- TaNbO5 [Pmm2]: DFT-PBE lattice constant a 3.860 Å, lattice constant b 7.455 Å, lattice constant c 6.221 Å, density 6.565 g/cm³, mean distance to the nearest neighbour 1.940 Å, shortest distance from O to its first shell of neighbours 1.907 Å
- hexagonal TiWSi2 [P-6m2]: DFT-PBE lattice constant a 2.966 Å, lattice constant c 7.872 Å, density 7.971 g/cm³, mean distance to the nearest neighbour 2.594 Å
- trigonal GaScAu2O4 [P-3m1]: DFT-PBE lattice constant a 3.156 Å, lattice constant c 12.35 Å, density 8.927 g/cm³, mean distance to the nearest neighbour 2.071 Å
- CuTaO3 [R-3c], at 6 GPa: DFT-PBEsol lattice constant a 5.137 Å, density 9.085 g/cm³, mean distance to the nearest neighbour 1.959 Å, mean distance from the Ta site to its 6 nearest neighbours 1.987 Å
- Cs2TeI6 [Fm-3m], -1% uniaxial strain along [111]: DFT-PBEsol lattice constant a 11.59 Å, density 4.929 g/cm³, mean distance to the nearest neighbour 3.187 Å, shortest distance from Te to its first shell of neighbours 2.932 Å, longest distance from Te to its first shell of neighbours 2.932 Å, mean transverse strain 0.240 % [observed: unstrained Cs2TeI6 (Fm-3m): a = 11.709 Å (300 K, time-of-flight neutron powder diffraction); unstrained Cs2TeI6 (cubic, Fm-3m): density = 4.7 g/cm³]
- SbFeO2F2 [C2/c]: DFT-r2SCAN lattice constant a 11.86 Å, lattice constant b 4.977 Å, lattice constant c 5.490 Å, density 5.225 g/cm³, mean distance to the nearest neighbour 1.965 Å, β of the conventional cell 103.8 ° [observed: a = 11.913, b = 4.96, c = 5.5 Å (single crystal, 293 K, single-crystal X-ray diffraction, on the paper's own axes)]
- monoclinic Si5C4Ge [Cm]: DFT-PBEsol lattice constant a 10.79 Å, lattice constant b 3.158 Å, lattice constant c 8.026 Å, density 3.627 g/cm³, mean distance to the nearest neighbour 1.941 Å, β of the conventional cell 119.1 °
- hexagonal ZnSnSe2 [P-6m2]: rev-vdW-DF2 lattice constant a 4.008 Å, lattice constant c 17.89 Å, density 4.563 g/cm³, mean distance to the nearest neighbour 2.563 Å
- collapsed tetragonal CaFe2As2 [I4/mmm]: DFT-PBEsol lattice constant a 3.930 Å, lattice constant c 10.19 Å, density 6.364 g/cm³, mean distance to the nearest neighbour 2.445 Å [observed: a = 3.889, c = 11.701 Å (powder X-ray diffraction)]
- tetragonal HgNi2Si [P4/mmm], under 4 GPa: DFT-PBE lattice constant a 2.832 Å, lattice constant c 6.584 Å, density 10.88 g/cm³, mean distance to the nearest neighbour 2.486 Å, shortest distance from Ni to its first shell of neighbours 2.370 Å, longest distance from Ni to its first shell of neighbours 2.848 Å
- cubic SnNiSe [P213]: DFT-PBE lattice constant a 6.110 Å, density 7.466 g/cm³, mean distance to the nearest neighbour 2.500 Å, shortest distance from Ni to its first shell of neighbours 2.442 Å, longest distance from Ni to its first shell of neighbours 2.614 Å
- monoclinic SnAl6ZnN8 [Pm]: DFT-PBE lattice constant a 5.167 Å, lattice constant b 6.373 Å, lattice constant c 5.541 Å, density 4.169 g/cm³, mean distance to the nearest neighbour 1.913 Å, β of the conventional cell 90.15 °
- tetragonal Ga2MgGeN4 [I-4], (001) in-plane biaxial strain of -0.75%: DFT-PBEsol lattice constant a 4.470 Å, lattice constant c 9.172 Å, density 5.299 g/cm³, mean distance to the nearest neighbour 1.915 Å, shortest distance from Ge to its first shell of neighbours 1.876 Å, longest distance from Ge to its first shell of neighbours 1.876 Å
- cubic Rh6RuEu4Si6 [Im-3m]: PBE+U lattice constant a 8.466 Å
- trigonal MoTi2N3 [P-3m1], under 10 GPa: DFT-PBEsol lattice constant a 2.926 Å, lattice constant c 7.427 Å, density 7.049 g/cm³, mean distance to the nearest neighbour 2.082 Å, shortest distance from N to its first shell of neighbours 2.065 Å, longest distance from N to its first shell of neighbours 2.141 Å
- tetragonal NbTaCu6Te8 [P-42m], (110) in-plane biaxial strain of +1.6%: DFT-PBEsol lattice constant a 5.880 Å, lattice constant c 11.90 Å, density 6.764 g/cm³, mean distance to the nearest neighbour 2.591 Å, shortest distance from Nb to its first shell of neighbours 2.641 Å, longest distance from Nb to its first shell of neighbours 2.983 Å